First-principles data

C₆H₁₆O₁₄ [P1̄, triclinic], at 0.5 GPa
functional: rVV10
V/N: 7.3 Å^3/atom
experiment: C6H16O14 (P-1) at ambient pressure: volume 7.50 Å³/atom (295 K, diffraction)

V3Ta5 [P4/mmm], -1% biaxial strain in the (001) plane
functional: PET-OMat-S (machine-learned potential)
V/N: 16.4 Å^3/atom

Mg₂Zn₃SSe₄ [R3m, rhombohedral], -3% biaxial strain in the (10-10) plane
functional: r²SCAN
V/N: 22.6 Å^3/atom

Nb₄Cr [I4/m, tetragonal]
functional: PBEsol
V/N: 16.2 Å^3/atom

Mn₂Ni₄PtPd [Pmmm, orthorhombic]
functional: HSE06
remark: doubtful: it relaxed to a cell whose proportions differ from the given one's by over 8%
V/N: 13.3 Å^3/atom

LaPt₄CuGa₂ [C2/m, monoclinic], +1.5% biaxial strain in the (001) plane
functional: r²SCAN
V/N: 17.7 Å^3/atom

C₁₈H₁₆Cl₂N₄Pd [P1̄, triclinic], at 1 GPa
functional: PET-OMat-S+D3(BJ) (machine-learned potential)
V/N: 9.8 Å^3/atom
experiment: C18H16Cl2N4Pd (P-1) at ambient pressure: volume 10.46 Å³/atom (100 K, diffraction)

Mg₂Ni [Fm3̄m, cubic]
functional: CHGNet 0.3.0 (machine-learned potential)
V/N: 19.2 Å^3/atom
experiment: Mg2Ni (P6222): volume 17.17 Å³/atom (diffraction)

SrAuNiBiSb [P4/nmm, tetragonal]
functional: r²SCAN
V/N: 23.8 Å^3/atom

ZrSnPt₃Se₁₀ [P3m1, trigonal]
functional: rVV10
V/N: 23.6 Å^3/atom

Sr2SiCN4 [C2/m], -2.4% biaxial strain in the (001) plane
functional: PBEsol
V/N: 17.8 Å^3/atom

BaSr₂Hg₄ [Immm, orthorhombic], -4.5% biaxial strain in the (001) plane
functional: PET-OMat-S (machine-learned potential)
V/N: 33.1 Å^3/atom

MgPd4Zn2Ga [Amm2]
functional: r²SCAN
V/N: 14.5 Å^3/atom

C₁₂Cl₈N₄S₂ [C2/m, monoclinic], at 2 GPa
functional: HSE06+D3
V/N: 15.5 Å^3/atom

In₃B₂Sb₅ [I4̄m2, tetragonal]
functional: r²SCAN
V/N: 27.6 Å^3/atom

CN₂OSe₂ [P2₁2₁2₁, orthorhombic], at 4 GPa
functional: r2SCAN+D3(BJ)
V/N: 15.2 Å^3/atom